We ran GGA-PBE on WNbVSi6 (P2, #3) (uniaxial [001] strain of -2.4%, laterally clamped) and found that its electronic density of states near the Fermi level (within about 0.2 eV) is 0.388 states/eV per atom, its E_strained − E_unstrained is 9.947 meV per atom and its σ (uniaxial, tension positive) is -9.748 GPa.
We ran LDA on WMoN2 (Pmm2, #25) and found that its electronic density of states near the Fermi level (within about 0.2 eV) is 0.502 states/eV per atom and its Fermi-surface average of v_F is 5.707 10⁵ m/s.
When RbB2C6 (Amm2, #38) (at the lattice parameters of CsB2C6) is calculated with PW91, the electronic density of states near the Fermi level (within about 0.2 eV) is 0.229 states/eV per atom.
We ran GGA-PBE on Ge3C (P3m1, #156) and found that its electronic density of states near the Fermi level (within about 0.2 eV) is 0.273 states/eV per atom.
When Pd2AuIn (Fm-3m, #225) is calculated with GGA-PBE, the electronic density of states near the Fermi level (within about 0.2 eV) is 0.367 states/eV per atom and the Fermi-surface average of v_F is 9.270 10⁵ m/s.
We ran GGA-PBEsol on Cd6Sb3As (R-3m, #166) and found that its electronic density of states near the Fermi level (within about 0.2 eV) is 0.324 states/eV per atom.
We ran GGA-PBEsol on beta′-AgZn (Pm-3m, #221) (+1.5% strain applied along the [110] axis) and found that its electronic density of states near the Fermi level (within about 0.2 eV) is 0.243 states/eV per atom and its Fermi-surface average of v_F is 14.17 10⁵ m/s.
We ran GGA-PBE on Co2CuAg (P3m1, #156) and found that its electronic density of states near the Fermi level (within about 0.2 eV) is 0.586 states/eV per atom, its largest atomic spin magnetic moment is 1.719 Bohr magnetons, its Drude plasma energy ħω_p averaged over directions is 6.255 eV, its ω_p (basal plane) is 6.615 eV, its unscreened plasma frequency along c is 5.463 eV and its direction-averaged resistivity scaling figure of merit (ρ_0λ) is 9.038 10⁻¹⁶ Ω m².
When VMoN2 (P3m1, #156) (at the lattice parameters of NbMoN2) is calculated with r²SCAN, the electronic density of states near the Fermi level (within about 0.2 eV) is 0.455 states/eV per atom.
When SrGa4 (I4/mmm, #139) is calculated with r2SCAN+D3(BJ), the electronic density of states near the Fermi level (within about 0.2 eV) is 0.176 states/eV per atom.
We ran WC on nickel disilicide (Fm-3m, #225) ((001)-plane biaxial strain: +1.5%) and found that its electronic density of states near the Fermi level (within about 0.2 eV) is 0.306 states/eV per atom and its Fermi-surface average of v_F is 6.800 10⁵ m/s.
We ran WC on MnFePtNi (Pmmm, #47) (+0.8% strain applied along the [100] axis) and found that its electronic density of states near the Fermi level (within about 0.2 eV) is 1.152 states/eV per atom, its electron spin polarization in an energy window around E_F is -30.15 % and its largest atomic spin magnetic moment is 3.254 Bohr magnetons.
We ran r2SCAN+D3(BJ) on face-centered cubic aluminum and found that its electronic density of states near the Fermi level (within about 0.2 eV) is 0.341 states/eV per atom, its Fermi-surface average of v_F is 15.43 10⁵ m/s, its Voigt–Reuss–Hill shear modulus is 49.58 GPa, its VRH Young's modulus is 127.2 GPa, its elastic stiffness c11 is 154.2 GPa and its elastic stiffness c12 is 69.16 GPa. When it is measured, the shear modulus is 25.5 GPa (polycrystal, 293 K), the Young's modulus is 71 GPa (face-centered cubic), the C11 is 108.2 GPa (fcc, single crystal, 298 K) and the C12 is 62 GPa (fcc, single crystal, 298 K).
We ran GGA-PBE on TaNb2N3 (Cm, #8) ((001)-plane biaxial strain: +1.5%) (remark: doubtful) and found that its electronic density of states near the Fermi level (within about 0.2 eV) is 0.080 states/eV per atom.
When AgSbCl4 (P-1, #2) is calculated with PBE+D3(BJ), the electronic density of states near the Fermi level (within about 0.2 eV) is 0.602 states/eV per atom.
We ran r²SCAN on ZrSnTe (P4/nmm, #129) and found that its electronic density of states near the Fermi level (within about 0.2 eV) is 0.210 states/eV per atom, its Voigt–Reuss–Hill shear modulus is 57.43 GPa, its VRH Young's modulus is 141.5 GPa, its elastic stiffness c11 is 152.0 GPa, its elastic stiffness c12 is 66.35 GPa and its elastic stiffness c13 is 46.62 GPa.
When mercury (P6/mmm, #191) (uniaxial [0001] strain of +1.6%, laterally clamped) is calculated with GGA-PBE (remark: doubtful), the electronic density of states near the Fermi level (within about 0.2 eV) is 0.147 states/eV per atom.
When CaGa2H2 (P-3m1, #164) (at the lattice parameters of BaGa2H2) is calculated with WC, the electronic density of states near the Fermi level (within about 0.2 eV) is 0.065 states/eV per atom.
We ran GGA-PBE on a freestanding sheet of niobium diselenide and found that its electronic density of states near the Fermi level (within about 0.2 eV) is 0.908 states/eV per atom and its average in-plane Young's modulus of the sheet is 77.50 N/m.
We ran LDA (VWN) on TiMo7 (P2/m) (+5.4% shear strain between [100] and [010]) and found that its electronic density of states near the Fermi level (within about 0.2 eV) is 0.567 states/eV per atom.
When NdAuPb (P63mc, #186) is calculated with r2SCAN+D3(BJ), the electronic density of states near the Fermi level (within about 0.2 eV) is 1.615 states/eV per atom, the electron spin polarization in an energy window around E_F is 79.47 % and the largest atomic spin magnetic moment is 3.041 Bohr magnetons.
We ran GGA-PBE on Sb2GaP2As (P3m1, #156) and found that its electronic density of states near the Fermi level (within about 0.2 eV) is 0.200 states/eV per atom.
When RuPdGe2 (P21) is calculated with r²SCAN (remark: doubtful), the electronic density of states near the Fermi level (within about 0.2 eV) is 0.144 states/eV per atom.
When TiReSe4 (P-6m2, #187) is calculated with GGA-PBE, the electronic density of states near the Fermi level (within about 0.2 eV) is 0.639 states/eV per atom, the electron spin polarization in an energy window around E_F is 35.61 % and the largest atomic spin magnetic moment is 0.358 Bohr magnetons.
When hcp titanium (at 2 GPa) is calculated with AM05, the electronic density of states near the Fermi level (within about 0.2 eV) is 1.089 states/eV per atom and the Fermi-surface average of v_F is 2.717 10⁵ m/s.
We ran GGA-PBEsol on W2Mo (Fmmm, #69) and found that its electronic density of states near the Fermi level (within about 0.2 eV) is 0.516 states/eV per atom, its Fermi-surface average of v_F is 7.420 10⁵ m/s, its Drude plasma energy ħω_p averaged over directions is 7.783 eV and its direction-averaged resistivity scaling figure of merit (ρ_0λ) is 7.383 10⁻¹⁶ Ω m².
We ran RPBE on LuIn2Ga (P4/mmm, #123) (+0.8% strain applied along the [100] axis) and found that its electronic density of states near the Fermi level (within about 0.2 eV) is 0.400 states/eV per atom, its Fermi-surface average of v_F is 7.732 10⁵ m/s and its σ (uniaxial, tension positive) is 0.635 GPa.
When hcp Ag (P63/mmc) is calculated with GGA-PBEsol, the electronic density of states near the Fermi level (within about 0.2 eV) is 0.288 states/eV per atom, the Drude plasma energy ħω_p averaged over directions is 9.042 eV, the ω_p (basal plane) is 9.034 eV, the unscreened plasma frequency along c is 9.060 eV, the direction-averaged resistivity scaling figure of merit (ρ_0λ) is 8.245 10⁻¹⁶ Ω m² and the in-plane ρ_0 × λ (⊥ c) is 8.026 10⁻¹⁶ Ω m². As measured, Ag (Fm-3m) has a plasma energy of 9.2 eV (Drude fit with constant interband permittivity), a plasma energy of 9.2 eV (optical constants) and a plasma energy of 8.9 eV (Drude fit to optical data).
When BiSbSe3 (Immm) is calculated with PBEsol+D3(BJ), the electronic density of states near the Fermi level (within about 0.2 eV) is 0.496 states/eV per atom.
We ran r²SCAN on FeCoPt2B4 (Pm, #6) (at the lattice parameters of FeCoNi2B4) and found that its electronic density of states near the Fermi level (within about 0.2 eV) is 0.286 states/eV per atom.
We ran GGA-PBEsol on a freestanding sheet of vanadium diselenide (remark: doubtful) and found that its electronic density of states near the Fermi level (within about 0.2 eV) is 0.728 states/eV per atom and its largest atomic spin magnetic moment is 0.261 Bohr magnetons.
We ran optB88-vdW on nickel (Fm-3m, #225) and found that its electronic density of states near the Fermi level (within about 0.2 eV) is 1.697 states/eV per atom, its Fermi-surface average of v_F is 2.785 10⁵ m/s, its electron spin polarization in an energy window around E_F is -79.60 % and its largest atomic spin magnetic moment is 0.613 Bohr magnetons. Experiment gives it an ordered moment of 0.6 μB (fcc, for Ni, 0 K, neutron diffraction).